compound & space group & case & theory & result & measured \\
\hline
bismuth niobate (BiNbO$_{4}$) & P2/c, no. 13 & lattice fixed to that of InNbO$_{4}$ & TASK & calculated smallest direct gap 2.771 eV & BiNbO4 (P-1): optical gap = 3.36 eV (at an unstated temperature, by diffuse reflectance, on a polycrystal) \\
La-Ga compound LaGa$_{2}$ & Fd-3m, no. 227 & - & r2SCAN & calculated band gap 0.00 eV & LaGa2 (P6/mmm): band gap = 0 eV (a metal, no gap) \\